In0.625Ga0.375As0.9375P0.0625/In0.625Al0.375As0.9375P0.0625 interface, (001) orientation, at the in-plane lattice constant of GaSb by HSE06 + SOC → CBO (second layer − the first layer) 0.432 eV, VBO (first layer − the second layer) 0.217 eV, theoretical band gap Eg of the first layer 0.180 eV, theoretical band gap Eg of the second layer 0.829 eV
rhombohedral Ga2O3(10-11) on RuGe(100) by r2SCAN+rVV10 → separation work 1.46 J/m^2, closest atomic contact across the interface 1.88 Å, dipole potential step across the interface 1.17 eV
NaLuS2(10-14) on InSbS3(001) by r2SCAN+rVV10 → separation work 0.343 J/m^2, closest atomic contact across the interface 2.80 Å, dipole potential step across the interface -0.304 eV
Pm-3m NiAl(110) on R-3m KTbS2(10-14) by r2SCAN+rVV10 → closest atomic contact across the interface 2.45 Å, dipole potential step across the interface 1.51 eV
CuAl(11-2) on As2Se3(010) by r2SCAN+rVV10 → closest atomic contact across the interface 2.36 Å, dipole potential step across the interface -0.505 eV
In(101) on YGa2(0001), fit 4 by r2SCAN+rVV10 → separation work 2.30 J/m^2, closest atomic contact across the interface 3.13 Å, contact potential Vc 0.234 eV
V/InP(110) by r2SCAN → interface energy per unit area -0.752 J/m^2
F-43m InAs(110) on Fm-3m MgO(100) by r2SCAN+rVV10 → separation work 0.311 J/m^2, closest atomic contact across the interface 2.99 Å, dipole potential step across the interface 0.242 eV
cubic Ca3PI3 (I4132) by r2SCAN+rVV10 → atomic volume 32.9 Å3/atom [measured: volume 33.35 Å³/atom (diffraction)]
tetragonal Hf4Pd (I4/mmm) by r2SCAN → magnetic moment per atom 0.00 Bohr magnetons per atom
Fm-3m BaO(100) on R-3m NaErS2(10-14) by r2SCAN+rVV10 with HSE06 band edges (remark: 4f levels left out) → VBO (film − the substrate) -1.53 eV, CBO (film − the substrate) -1.44 eV
BaGeO3(001) on MgO(100) by r2SCAN+rVV10 → separation work 0.665 J/m^2, closest atomic contact across the interface 2.22 Å, dipole potential step across the interface -1.74 eV
MoO3/CdI2 vdW heterojunction by HSE06 with r2SCAN's spin-orbit shift (remark: unreliable, as it has next to no gap) → theoretical band gap Eg of the bottom layer 3.12 eV, theoretical band gap Eg of the top layer 3.04 eV
Ge(110) with a Bi2In4S9(001) overlayer by r2SCAN+rVV10 with HSE06 band edges → VBO (film − the substrate) -2.13 eV, CBO (film − the substrate) -0.494 eV
NiSi on Si(111) by r2SCAN → interface energy per unit area 1.21 J/m^2
MoTeSe on Mo0.75W0.25S2 by r2SCAN+rVV10 with HSE06 band edges (remark: this method failed a lab check: barrier for holes) → VBO (bottom layer − the top layer) -0.389 eV
rhombohedral Y4Ti3SnO14 (R-3m) by r2SCAN → modulus of elasticity in shear 108 GPa, elastic modulus (E) 274 GPa
Hf3Zr on amorphous ZrO2 by r2SCAN with HSE06 band edges (remark: a learned potential made the glass; doubtful) → p-type Schottky barrier height 4.21 eV
Pd4Se(100) on Si(110), fit 2 by r2SCAN+rVV10 (remark: this method failed a lab check: work of separation) → separation work 4.10 J/m^2
CuGaO2(01-12) with a PbS(100) overlayer by r2SCAN+rVV10 with HSE06 band edges → VBO (film − the substrate) 0.737 eV, CBO (film − the substrate) -1.26 eV
Ge/Mg0.375Cd0.625S interface, (110) orientation, at the in-plane lattice constant of Ge by HSE06 + SOC (remark: this method failed a lab check: barrier for electrons) → CBO (second layer − the first layer) -0.165 eV
ZrSi2(010) on TlAlF4(001) by r2SCAN+rVV10 → closest atomic contact across the interface 2.56 Å, dipole potential step across the interface 2.24 eV
Mg(0001) on TaB(010) by r2SCAN+rVV10 → separation work 3.13 J/m^2, closest atomic contact across the interface 2.76 Å, contact potential Vc -0.490 eV
Ni(111) on Ti2AlC(0001) by r2SCAN+rVV10 → separation work 5.41 J/m^2, closest atomic contact across the interface 2.37 Å
trigonal Pr2O3(0001) with a CaGeN2(110) overlayer by r2SCAN+rVV10 with HSE06 band edges (remark: 4f levels left out) → VBO (film − the substrate) 1.24 eV, CBO (film − the substrate) 0.0508 eV
Hf(0001) on Ti2N(101) (anti-rutile structure) by r2SCAN+rVV10 → ideal work of separation (W_sep) 3.95 J/m^2, metal–substrate work of adhesion Wa (not exceeding 2σ_metal) 3.95 J/m^2, vertical distance across the interface 1.65 Å
Pd2Ge(10-10) on triclinic HfZrO4(101) [baddeleyite (-101)] by r2SCAN+rVV10 with HSE06 band edges (remark: this method failed a lab check: a barrier's change between two metals on one substrate) → n-type Schottky barrier height 1.71 eV, p-type Schottky barrier height 3.66 eV
R-3m GaGeTe(0001) on P63/mmc Mg3BN3(10-10) by r2SCAN+rVV10 → separation work 0.369 J/m^2, closest atomic contact across the interface 2.76 Å, dipole potential step across the interface 0.448 eV
RuO2(100) on TlF(100) by r2SCAN+rVV10 (remark: this method failed a lab check: work of separation) → separation work 0.334 J/m^2
Bi2GeO5(100) on AlP(100) by r2SCAN+rVV10 → separation work 2.52 J/m^2, closest atomic contact across the interface 1.72 Å, dipole potential step across the interface 1.10 eV
Nb(111) on MnTiO3(0001) by r2SCAN+rVV10 → closest atomic contact across the interface 2.15 Å, dipole potential step across the interface 0.872 eV
P-62m TaN(10-10) on I4/m Ga2Te5(100) by r2SCAN+rVV10 (remark: this method failed a lab check: work of separation) → separation work 2.12 J/m^2